First-principles data

hexagonal CsMnF3 (P63/mmc) by DFT (r2SCAN) => magnetic moment 0.00 μ_B/atom
iron phosphorus trisulfide (C2/m), +2.4% (001) biaxial strain by rev-vdW-DF2 (remark: not the ground state) => magnetic moment 0.00 μ_B/atom
V$_2$WMoS$_8$ (vanadium tungsten molybdenum sulfide) (P$\bar{6}$m2), -1.5% (0001) biaxial strain by rev-vdW-DF2 => magnetic moment 0.10 μ_B/atom
VSnPtSe$_6$ (vanadium tin platinum selenide) (P3m1), +1.5% uniaxial strain parallel to [11$\bar{2}$0] by DFT-LDA => magnetic moment 0.14 μ_B/atom
MoVTe$_2$Se$_2$ (P3m1), +1.5% (0001) biaxial strain by DFT-LDA => magnetic moment 0.11 μ_B/atom
HfZr2VN4 (Pmm2) by DFT (r2SCAN) => magnetic moment 0.27 μ_B/atom
BaMnSb2 (I4/mmm) by vdW-DF-cx (remark: not the ground state) => magnetic moment 1.05 μ_B/atom
VNbS$_2$Se$_2$ (P3m1) by r2SCAN+D3(BJ)-ATM => magnetic moment 0.15 μ_B/atom
CaMn$_2$Sb$_2$ (calcium manganese antimonide) (P$\bar{3}$m1), -0.8% (0001) biaxial strain by DFT (PBEsol) => magnetic moment 0.00 μ_B/atom
GdZnPO (R$\bar{3}$m), -0.5% uniaxial strain parallel to [1$\bar{1}$00] by DFT (PBE) => magnetic moment 1.75 μ_B/atom
W-Co compound WCo$_3$ (Pmmm), ferromagnetic order by DFT (r2SCAN) => magnetic moment 0.82 μ_B/atom
Pd-Ni-Bi compound PdNiBi$_2$ (Amm2) by DFT (PBE) => magnetic moment 0.00 μ_B/atom
MnCuTe2 (P4/mmm) by DFT (r2SCAN) => magnetic moment 1.09 μ_B/atom
YFe3 (R-3m), -2.4% biaxial strain in the (0001) plane, other dimensions held by DFT (PBE) => magnetic moment 1.26 μ_B/atom [experiment: unstrained YFe3 (R-3m): saturation moment per atom = 1.31 μB]
Rb3CrBr6 (I4/mmm), at 2 GPa by AM05 => magnetic moment 0.30 μ_B/atom
manganese telluride (P6$_3$/mmc), at a pressure of 6 GPa by hybrid DFT (HSE06) => magnetic moment 0.00 μ_B/atom
Heusler Ni2MnSn (Fm-3m), -1.6% biaxial strain in the (111) plane by DFT-LDA => magnetic moment 0.91 μ_B/atom [experiment: unstrained Ni2MnSn (Fm-3m): saturation moment per atom = 1.012 μB (saturation magnetisation)]
FeCoB$_2$ (iron cobalt boride) (P2$_1$/m), under +1.2% shear between [100] and [010] by DFT (PBEsol) => magnetic moment 0.25 μ_B/atom
orthorhombic Sc2TiNbAg4 (Pmm2, No. 25) by DFT (r2SCAN) => magnetic moment 0.21 μ_B/atom
CsCr$_2$P$_2$ (cesium chromium phosphide) (I4/mmm) by DFT (PBEsol) => magnetic moment 0.89 μ_B/atom
CoPd (P4/mmm) by DFT (r2SCAN) => magnetic moment 1.22 μ_B/atom [experiment: CoPd (phase not stated): saturation moment per atom = 1.16 μB]
KMnH$_3$ (potassium manganese hydride) (Pm$\bar{3}$m), ferromagnetic order by WC => magnetic moment 0.85 μ_B/atom
calcite-type vanadium borate, +2.4% (0001) biaxial strain by DFT (r2SCAN) => magnetic moment 0.40 μ_B/atom [experiment: unstrained VBO3 (R-3c): net moment = 0.362 μB/atom (from static magnetisation)]
Ta-W-Co compound TaWCo$_4$ (F$\bar{4}$3m), ferromagnetic order by DFT (PBEsol) => magnetic moment 0.21 μ_B/atom